Calculated properties

Q: What does RS-DDH give for GeS₂ (germanium disulphide) in I-42d, #122 (+1.5% [001] uniaxial strain)?
A: The computed minimum vertical band gap is 4.167 eV.

Q: What does DFT-PBEsol give for Nb8Ni3Pd in C2/m?
A: The mean density of states in a window of roughly ±0.4 eV centred on E_F is 0.827 states/eV per atom, the modulus of rigidity (Hill average) is 68.37 GPa, the E_VRH is 184.0 GPa, the Hill-averaged Poisson ratio is 0.346, the longitudinal sound velocity v_l (polycrystalline) is 5.611 km/s and the transverse wave speed c_T in a polycrystalline solid is 2.725 km/s.

Q: What does DFT-r2SCAN give for Cs2 Rb1 S2 Se2 Ta1 in Fmm2, #42?
A: The V/N is 38 A^3/atom.

Q: What does rVV10 give for Bi4 S1 Se1 Te4 in Cm, #8?
A: The effective mass of electrons is 0.12 m_0.

Task: estimate the HSE06+BSE result for C8H14O4 in P1.
Answer: E_B of the lowest-lying direct exciton 4.088 eV, spectral position of the lowest-energy bright exciton 5.896 eV and BSE refractive index at 589 nm 1.648

Q: What does DFT (LDA) give for Sc3 Y4 in I4/mmm, #139?
A: The mean density of states in a window of roughly ±0.2 eV centred on E_F is 1.523 states/eV per atom.

Q: What does DFT-PBEsol give for O8 V2 W1 in P1, #1 (ordered P1 structure with 30% unlike-atom pairs)?
A: The V/N is 13 A^3/atom.

Task: estimate the r2SCAN+D3(BJ) result for C4H5BrClN3 in P-1 (at 1.5 GPa).
Answer: V/N 11 A^3/atom
In the lab, C4H5BrClN3 (P-1) at ambient pressure shows a volume of 11.97 Å³/atom (158 K, diffraction).

Q: What does DFT-PBEsol give for Br5 Cs2 Li2 Na1 in P-1, #2?
A: The relative energy E_rel (reference: C2/m ordering) is 29.64 meV/atom.

Task: estimate the DFT-r2SCAN result for Ca1 Pt4 Sb4 Sr1 in P4mm, #99 ((001)-plane biaxial strain: +1.5%).
Answer: unit-cell parameter a 4.751 Å, c-axis lattice parameter 10.34 Å, density 9.930 g/cm^3, average nearest-neighbor distance ⟨d_NN⟩ 2.802 Å, smallest first-neighbour distance of antimony 2.598 Å and distance from Sb to its farthest first-shell neighbor 2.716 Å

Task: estimate the M08-SO result for ZrTi2Pt3Si3 in P3m1 (-2% biaxial strain in the (0001) plane).
Answer: computed minimum vertical band gap 4.332 eV

Q: What does r2SCAN+rVV10 give for S7 Te1 Ti3 W1 in Pm, #6?
A: The mean Ti-site bond distance (CN = 6) is 2.460 Å.

Q: What does LAK give for Co1 Pt5 in Cmmm, #65?
A: The net magnetization is 0.7 Bohr magnetons per atom.

Task: estimate the DFT-HSE06 result for Be3 Mg1 Se4 in P-43m, #215.
Answer: effective mass of electrons 0.39 m_0

Task: estimate the DFT-PBEsol result for Li3 S1 Se3 Ta1 in R3m, #160.
Answer: computed minimum vertical band gap 2.999 eV

Q: What does MS1 give for FeS (iron monosulfide) in P-6m2, #187 (at 12 GPa) (remark: not the ground state)?
A: The mean density of states in a window of roughly ±0.2 eV centred on E_F is 0.538 states/eV per atom, the mean Fermi speed is 4.950 10⁵ m/s, the electron spin polarization in an energy window around E_F is 5.03 % and the maximum atom-resolved spin moment is 2.638 Bohr magnetons.
In experiments on FeS (hexagonal) at ambient pressure, the ordered moment is 4 μB (for Fe, neutron diffraction).